Calculated properties

r2SCAN meta-GGA gives monoclinic Ba₃Sr₂Ti₅O₁₅ [C2/m] an ε∞ of 5.89. PBE0 predicts that 3R-CuGaO₂ (remark: the highest polar mode's) has a transverse optical phonon frequency at the Γ point of 626 1/cm. Experimentally, BaSm2CuO5 (Pnma) has a volume of 14.42 Å³/atom (diffraction). HSE06+D3 predicts that Sm-211 (BaSm₂CuO₅) has a volume per atom of 13.9 Å³ per atom. optB86b-vdW predicts that WOF4 [P-1] has a calculated Eg^dir of 4.37 eV. BEEF-vdW gives rock-salt LaS a single-crystal elastic constant C33 of 186 GPa, a single-crystal elastic constant C44 of 22.9 GPa and a single-crystal elastic constant C66 of 22.9 GPa. B3LYP predicts that tetragonal SrFe₂As₂ [I4/mmm] has a calculated E_gap of 0.92 eV. As measured, Re (P63/mmc) has a longitudinal speed of sound of 5.3 km/s (polycrystal), a transverse speed of sound of 2930 m/s (hcp) and a Debye temperature of 430 K (compiled low-temperature limit). vdW-DF3-opt2 predicts that hcp Re has a longitudinal sound speed cl of 5.44 km s⁻¹, a transverse speed of sound of 2.93 km s⁻¹ and a Debye temp. of 397 K. When TiCo (Pm-3m) is measured, the shear modulus is 54 GPa, the Young's modulus is 143 GPa, the C11 is 203 GPa (rectangular parallelepiped resonance) and the C12 is 129 GPa (rectangular parallelepiped resonance). revPBE gives CsCl-type TiCo a modulus of elasticity in shear (isotropic) of 68.3 GPa, an isotropic Young's modulus of 179 GPa, a polycrystalline Poisson's ratio ν of 0.310, a single-crystal elastic constant C11 of 249 GPa, a single-crystal elastic constant C12 of 112 GPa and a single-crystal elastic constant C13 of 112 GPa. Experiment gives BaCO3 (Pnma) a volume of 15.23 Å³/atom (diffraction). revPBE+D3 predicts that witherite (BaCO₃) [Pnma] has a volume per atom of 15.5 Å³ per atom. Experiment gives AgCl (Fm-3m) a longitudinal speed of sound of 3.132 km/s (rock salt, 293 K, Hill average of single-crystal constants, ultrasonic pulse), a transverse speed of sound of 1.194 km/s (rock salt, 295 K, Hill average of single-crystal elastic constants, ultrasonic pulse) and a Debye temperature of 183 K (298 K, calorimetric, fitted to room-temperature data). optB86b-vdW predicts that rock-salt AgCl [Fm-3m] has a longitudinal sound speed cl of 3.30 km s⁻¹, a transverse speed of sound of 1.17 km s⁻¹ and a Debye temp. of 138 K. Measurements on NiCl2 (R-3m) find a formation enthalpy of -75.5 kcal/mol, or -1.09 eV/atom (298 K). r2SCAN meta-GGA gives CdCl2-type NiCl₂ [R-3m] a formation energy per atom of -1.07 eV/atom. In the lab, NiPS3 (C2/m) shows an ordered moment of 1.05 μB (monoclinic layered honeycomb, for Ni, quoted from earlier experiment). optB88-vdW gives monoclinic NiPS₃ [C2/m] a spin moment per Ni atom of 1.14 μ_B.